First-principles data

formula; space group; method; remark; result; experimental value
Cu2O4Y; C2/c, No. 15; r2SCAN; -; "largest atomic moment 0.57 μB; magnetisation 0.00 T; lead of parallel spins over the best other order -4 meV per magnetic atom"; -
Cs2O13V5; I4mm, No. 107; r2SCAN+U; -; "largest atomic moment 0.61 μB; magnetisation 0.00 T; lead of parallel spins over the best other order -5 meV per magnetic atom"; -
CoNb3Se8; P-6m2, No. 187; r2SCAN+rVV10; the magnetic order is undecided; "largest atomic moment 1.24 μB; magnetisation 0.00 T; size of the spin polarisation at Fermi level 0.00 %; lead of parallel spins over the best other order -11 meV per magnetic atom"; -
Ba3FeNb2O9; P-3m1, No. 164; r2SCAN; -; "largest atomic moment 3.54 μB; magnetisation 0.23 T; lead of parallel spins over the best other order 7 meV per magnetic atom"; -
FeCoGe4; Cmmm; r2SCAN; -; "largest atomic moment 0.82 μB; magnetisation 0.12 T; size of the spin polarisation at Fermi level 98 %; lead of parallel spins over the best other order 11 meV per magnetic atom"; -
Sc4ZrO; R-3m; r2SCAN; -; "largest atomic moment 0.24 μB; magnetisation 0.00 T; size of the spin polarisation at Fermi level 0.00 %; lead of parallel spins over the best other order -10 meV per magnetic atom"; -
Cu8In7Mg16Se32W; P1, No. 1; r2SCAN+rVV10; the magnetic order is undecided; "largest atomic moment 1.53 μB; magnetisation 0.00 T; size of the spin polarisation at Fermi level 0.00 %; lead of parallel spins over the best other order -1 meV per magnetic atom"; -
monoclinic CoGeO3; -; r2SCAN; -; "largest atomic moment 2.57 μB; magnetisation 0.00 T; lead of parallel spins over the best other order -6 meV per magnetic atom"; ordered moment = 2.86 μB (single crystal, for Co, 3 K, single-crystal neutron diffraction)
Mn5Ge; Cmmm; r2SCAN+rVV10; the magnetic order is undecided; "largest atomic moment 3.67 μB; magnetisation 0.32 T; size of the spin polarisation at Fermi level 9 %"; -
BaNi; R-3m, No. 166; r2SCAN+rVV10; the magnetic order is undecided; "largest atomic moment 0.34 μB; magnetisation 0.00 T; size of the spin polarisation at Fermi level 0.00 %; lead of parallel spins over the best other order -1 meV per magnetic atom"; -
HfMn7Mo8O48Sr16; P-1, No. 2; r2SCAN+U; the magnetic order is undecided; "largest atomic moment 4.17 μB; magnetisation 0.03 T; lead of parallel spins over the best other order -15 meV per magnetic atom"; -
Ag8FeSb7S8; Cm; r2SCANh; -; "largest atomic moment 3.09 μB; magnetisation 0.05 T"; -